Calculated properties

Within HSE06@PBE, indium gallium aluminum nitride (In$_2$Ga$_3$AlN$_6$) [No. 8] is found to have a theoretical smallest direct gap of 2.060 eV.
ordered Ga$_{0.625}$Al$_{0.375}$N [No. 8] (+2.4% biaxial strain in the (001) plane) was studied in LDA, where its theoretical smallest direct gap equals 2.177 eV.
Within HSE06@PBE, Cs2LiInCl6 [R-3m] (+1.6% biaxial strain in the (0001) plane, other dimensions held) is found to have a theoretical smallest direct gap of 4.699 eV.
ordered GaTe$_{0.25}$Se$_{0.75}$ [No. 156] (-0.75% uniaxial strain along [1-100]) was studied in LDA, where its theoretical smallest direct gap equals 0.342 eV.
Within LDA, ordered W$_{0.5}$Mo$_{0.5}$SSe [No. 6] (-1.5% biaxial strain in the (001) plane) is found to have a theoretical smallest direct gap of 1.289 eV. In experiments on W0.5Mo0.5SSe (alloy, P63/mmc), the optical gap is 1.74 eV (nanostructure, UV-Vis absorbance).
indium gallium arsenide (In$_2$GaAs$_3$) [No. 119] (+1.2% biaxial strain in the (001) plane) was studied in HSEsol, where its theoretical smallest direct gap equals 0.402 eV.
HfSSe [No. 156] (-1% biaxial strain in the (0001) plane) was studied in GW (G0W0 from PBE), where its theoretical smallest direct gap equals 2.244 eV.
Cu$_2$Se (copper(I) selenide) [No. 224] was studied in PBEsol+D3(BJ), where its theoretical smallest direct gap equals 1.802 eV. When Cu2Se (fluorite, Fm-3m) is measured, the band gap is 1.2 eV (300 K, direct, uncertain).
Within PBE, pyrophanite (manganese titanate) [No. 148] is found to have a theoretical smallest direct gap of 1.452 eV.
SiC [Amm2] (+3% biaxial strain in the (001) plane) was studied in HSE06@PBE, where its theoretical smallest direct gap equals 1.038 eV. Measurements on unstrained SiC (3C, F-43m) find a smallest direct gap of 6.0 eV (298 K).
Y$_2$Si$_2$O$_7$ (yttrium disilicate) [No. 11] was studied in r²SCAN, where its theoretical smallest direct gap equals 6.000 eV.
rutile iron(II) fluoride (+2% uniaxial strain along [100], other dimensions held) was studied in r2SCAN0, where its theoretical smallest direct gap equals 4.840 eV and its largest spin moment on one atom equals 3.763 μB. Experimentally, unstrained FeF2 (rutile, P42/mnm) has an ordered moment of 4.05 μB (powder, for Fe, neutron diffraction).
Cs$_3$LuCl$_3$Br$_3$ [No. 160] (at 0.5 GPa) was studied in PBEsol, where its theoretical smallest direct gap equals 4.411 eV.
SiSbAsO$_7$ [No. 173] (at 10 GPa) was studied in rev-vdW-DF2, where its theoretical smallest direct gap equals 2.383 eV.
Within HSE03, an isolated sheet of WSSe (-2% biaxial strain in its plane) is found to have a theoretical smallest direct gap of 2.439 eV.
Within HSE06@PBE, Rb6GaAlO6 [Cm] (-3.6% biaxial strain in the (001) plane, other dimensions held) is found to have a theoretical smallest direct gap of 4.346 eV.